DFT results

Formula	Symmetry	System	Functional	Remark	Result
wurtzite-stannite CdCu2SiSe4	-	-	r2SCAN+rVV10	-	formation energy of the most stable exchange antisite pair 0.34 eV
Re2FeO8	C2/m	neutral V_O	r2SCAN	-	ΔM_tot per vacancy 0.00 Bohr magnetons
Pd2GdEuP2	P63/mmc	(10-14) facet	r2SCAN	-	surface energy per unit area 1.08 J m⁻²
Ti7Zn16SiO32	C2	-	r2SCANh	-	ρ_calc 5.39 g cm⁻³; ΔE vs. competing phases 22 meV/atom
LaNi2P2	I4/mmm	(102) surface, no spin	r2SCAN	-	E_vac − E_F 4.05 eV
α-Nb2CuO6	-	(011) facet	r2SCAN	-	surface energy per unit area 0.95 J m⁻²
Ni2SnSe3	P-3m1	(10-11) surface, no spin	LDA	-	surface energy per unit area 0.61 J m⁻²
Cs3P2I9	P-3m1	(01-12) facet	r2SCAN+rVV10	-	surface energy per unit area 0.22 J m⁻²
K8Pb3HgCl16	C2/m	-	r2SCAN+rVV10	-	ρ_calc 3.37 g cm⁻³; ΔE vs. competing phases 13 meV/atom; cohesion energy 3.25 eV/atom
Ba3GeO4	Pmn21	-	r2SCAN+rVV10	-	enthalpy of formation -2.52 eV/atom
Al3Pt9Sm2	C2/c	-	r2SCAN	-	shear modulus μ 55 GPa; elastic modulus (E) 150 GPa
Zr2SeS2	C2/m	(131) facet	r2SCAN	-	E_vac − E_F 3.86 eV
Ga3Cu2K	Cmcm	-	r2SCAN	-	B_0 66 GPa
Ca3MoO6	P21/c	-	r2SCAN	-	self-trapping energy of the electron polaron 0.41 eV; electron polaron level below the CBM 1.30 eV
Ba5Sb2O2	C2/m	-	r2SCAN	-	enthalpy of formation -1.92 eV/atom
V16ScBi15O64	I-4m2	-	r2SCAN	-	cell volume per atom 14.2 Å³ per atom
Hg3Gd	P63/mmc	(11-20) facet	r2SCAN	-	surface energy per unit area 0.73 J m⁻²
Cu2GeSe2S	Imm2	-	r2SCAN	-	enthalpy of formation -0.31 eV/atom
Be3ZnO4	I-42m	-	r2SCAN	-	B_0 202 GPa
Cu3Au-type SnPt3	-	(111) facet	r2SCAN	-	surface energy per unit area 1.37 J m⁻²
Ni2HfSi	P63/mmc	-	r2SCAN	-	ρ_calc 9.99 g cm⁻³; ΔE vs. competing phases 44 meV/atom; cohesion energy 5.85 eV/atom; density of states at the Fermi energy 0.66 per eV per atom
Y2B3C2	Cmmm	-	r2SCAN	-	ρ_calc 4.59 g cm⁻³; ΔE vs. competing phases 3 meV/atom; cohesion energy 6.61 eV/atom; density of states at the Fermi energy 0.29 per eV per atom
orthorhombic perovskite CrLaO3	-	(121) facet	the study of adsorption in HSE06+D4 (starting from r2SCAN's structures)	-	OH adsorption energy (HSE06+D4) -0.33 eV
Zn2AlO2N	Cmc21	-	a hybrid's calculation of manganese's light (HSE06 ΔSCF on r2SCAN+U's structure, scaled to measurement)	-	emission energy E_em of Mn²⁺ 2.207 eV
Ga4GeSb2Te	I-4	-	r2SCAN+rVV10	-	cell volume per atom 27.3 Å³ per atom
AlFe3Mn4	C2/m	-	r2SCAN	-	B_0 99 GPa
Al3Hf4	P6/mmm	-	r2SCAN+rVV10	-	shear modulus μ 100 GPa; elastic modulus (E) 237 GPa
Hf2Lu2O7	C2/m	pH: 7	a Pourbaix diagram (r2SCAN, with tabulated energies of ions and oxides)	-	Pourbaix decomposition energy at pH 7 and 1.23 V 0.19 eV/atom; proportion of atoms other than O and H forming aqueous or gaseous species at 1.23 V and pH 7 50 %; V(O-containing solid products)/V(parent) at pH 7, E = 1.23 V 0.4
Ti2ON2	P1	-	a fit to the RPA's screening (on r2SCAN's bands)	-	range-separation parameter of the model dielectric function 1.46 Å⁻¹
ordered Cd0.5Zn0.5S	P-4m2	-	r2SCAN	-	ρ_calc 4.50 g cm⁻³; ΔE vs. competing phases 20 meV/atom; cohesion energy 2.99 eV/atom
MnFe3Si4	R3	-	PBEsol	the magnetic order is undecided	maximum atomic magnetic moment μ_max 0.48 Bohr magnetons; magnetization 0.12 T; absolute value of the spin polarization at E_F 43 %; magnetic energy difference ΔE = E_other − E_FM (lowest-energy other order) -1 meV per magnetic atom
K2Sb4S7	C2/c	(100) surface	r2SCAN+rVV10	-	surface energy per unit area 0.33 J m⁻²